DFT results

crystal & symmetry & system & expt. & method & remark & result \\
\hline
plumbous bromide & Cmce, No. 64 & +0.5% biaxial strain in the (001) plane & unstrained PbBr2 (Pnma): band gap 4.1 eV (8 K, two-photon excitation spectroscopy) & HSE06 hybrid DFT & - & calculated smallest direct gap 3.460 eV \\
ordered Si0.5Ge0.5 & Pmm2, No. 25 & - & - & Tersoff (force field) & - & volume 21.3 Å³ per atom \\
SbI3 & - & sheet, -0.8% biaxial strain in its plane & - & GGA-PBEsol & - & lowest optical phonon at the zone centre (negative if imaginary) 28.73 cm⁻¹ \\
ordered Ge0.75Sn0.25 & P3m1, No. 156 & - & - & MACE-MPA-0 (machine-learned potential) & - & volume 26.2 Å³ per atom \\
TiSnS2Se2 & C2/m & - & - & DFT-LDA & - & density of states within about 0.2 eV of the Fermi level 0.320 states/eV per atom \\
WSTe & R3m, No. 160 & - & - & PBE+D3(BJ) & - & formation energy -0.47 eV per atom \\
Ni3TeO6-type ScMn2SbO6 & - & - & a = 5.342, c = 14.06 Å (powder, 300 K, combined neutron and X-ray Rietveld refinement) & GGA-PBE & not the ground state & density 5.197 g/cm³; mean distance to the nearest neighbour 2.042 Å; lattice constant a 5.386 Å; lattice constant c 14.21 Å; mean distance from the Sc site to its 6 nearest neighbours 2.139 Å \\
cadmium beryllium germanide CdBe2Ge2 & P4/nmm, No. 129 & - & - & DFT-LDA & - & formation energy 0.25 eV per atom \\
cassiterite (tin(IV) oxide) & - & - & shear modulus 101.8 GPa (single crystal, average of measured elastic constants), Young's modulus 236 GPa (298 K), C11 261.7 GPa (cassiterite (rutile structure), 298 K), C12 177.2 GPa (cassiterite (rutile structure), 298 K), C13 155.5 GPa (cassiterite (rutile structure), 298 K) & GGA-PBEsol & - & shear modulus (Hill average) 88.17 GPa; Young's modulus (Hill average) 229.2 GPa; elastic constant C11 229.5 GPa; elastic constant C12 161.5 GPa; elastic constant C13 143.3 GPa \\
potassium rubidium bismuth chloride K2RbBiCl6 & Fm-3m, No. 225 & at 4.5 GPa & - & GGA-PBEsol & - & mean electron effective mass 0.53 electron masses \\
CdBe3SeTe3 & Pmm2 & - & - & GGA-PBEsol & - & bulk modulus 58 GPa \\
Zr3TiS8 & - & sheet & - & GGA-PBE & - & mean distance to the nearest neighbour 2.505 Å; height between the outermost atoms 2.945 Å; lattice constant a 7.250 Å; mean distance from the Ti site to its 6 nearest neighbours 2.466 Å \\
MgCdZn2Te4 & Pm & - & - & GGA-PBE & - & shortest distance from Zn to its first shell of neighbours 2.676 Å; longest distance from Zn to its first shell of neighbours 2.707 Å \\
intermetallic In3Sn & Cmmm, No. 65 & -0.75% biaxial strain in the (010) plane & - & PET-OMAD-S (machine-learned potential) & doubtful: it relaxed to a cell whose proportions differ from the given one's by over 8% & energy relative to the unstrained cell 0.065 meV/atom; mean in-plane stress, positive in tension -0.065 GPa \\
ordered Al0.25In0.5Ga0.25N & Cm, No. 8 & +1.5% shear strain between [010] and [100] & - & GGA-PBE & - & mean distance to the nearest neighbour 1.991 Å; shortest distance from Al to its first shell of neighbours 1.887 Å; longest distance from Al to its first shell of neighbours 1.993 Å \\
hafnium niobium vanadium carbide Hf2Nb2VC5 & R3m, No. 160 & - & - & GGA-PBE & - & density of states within about 0.2 eV of the Fermi level 0.343 states/eV per atom \\
Zn5C2Te & P-62m, No. 189 & -3% biaxial strain in the (0001) plane & - & GGA-PBE & - & lowest optical phonon at the zone centre (negative if imaginary) 45.42 cm⁻¹ \\
vanadium(IV) oxide & I4/mmm, No. 139 & -1% biaxial strain in the (100) plane & unstrained VO2 (monoclinic): band gap 0.6 eV (semiconducting phase, approximate value) & GGA-PBEsol & - & calculated band gap 0.00 eV \\
Bi2FeAlO6 & I4/m & - & - & MACE-MPA-0 (machine-learned potential) & without LO-TO splitting & highest zone-center phonon frequency 571 cm⁻¹ \\
lead iron tin oxide PbFe2SnO6 & P4/mmm, No. 123 & - & - & GGA-PBE & - & spin polarisation near the Fermi level 2.90 %; largest spin moment on one atom 2.824 μB \\
LiAgB2Si2 & P-3m1, No. 164 & - & - & GGA-PBEsol & - & calculated band gap 0.00 eV \\
W2Sn2S6TeSe & P3m1 & - & - & DFT-LDA & - & density of states within about 0.4 eV of the Fermi level 0.319 states/eV per atom \\
intermetallic Ni2AgSn & F-43m, No. 216 & - & - & MACE-MPA-0 (machine-learned potential) & without LO-TO splitting & highest zone-center phonon frequency 178 cm⁻¹ \\
intermetallic ZrTa & P4/mmm, No. 123 & - & - & TPSS & - & volume 20.2 Å³ per atom \\
EuB6 & Pm-3m & - & a = 4.186 Å (CaB6 type, 300 K), density 4.91 g/cm³ (cubic, 298 K) & GGA-PBEsol & - & lattice constant a 4.127 Å; density 5.124 g/cm³; mean distance to the nearest neighbour 1.853 Å \\
sodium nickel manganese oxide Na3Ni3MnO8 & R-3m, No. 166 & - & - & PBE+U & - & net magnetic moment 0.40 μB per atom \\
ordered Hf0.2Zr0.6Ti0.2N & Cm, No. 8 & +1.2% uniaxial strain along [001] & - & GGA-PBEsol & - & lattice constant a 10.50 Å; lattice constant b 3.162 Å; lattice constant c 7.858 Å; density 8.368 g/cm³; mean distance to the nearest neighbour 2.208 Å; shortest distance from N to its first shell of neighbours 2.165 Å \\
ruthenium iridium oxide Ru3IrO8 & Cmmm, No. 65 & - & - & LAK & - & formation energy -1.30 eV per atom \\
intermetallic RuTi & Pm-3m, No. 221 & on the lattice of RuZr & - & GGA-PBEsol & without LO-TO splitting & highest zone-center phonon frequency 131 cm⁻¹ \\
ZrNbSiGe & Pmm2, No. 25 & at 6 GPa & - & DFT-LDA & - & longest distance from Ge to its first shell of neighbours 3.221 Å; change in volume -3.879 % \\
Mn3O2F4 & P42/mnm & - & - & PBE+U & - & volume 12.4 Å³ per atom \\
ordered Ba0.5Ca0.5TiO3 & Fm-3m, No. 225 & - & - & DFT-LDA & - & volume 11.7 Å³ per atom \\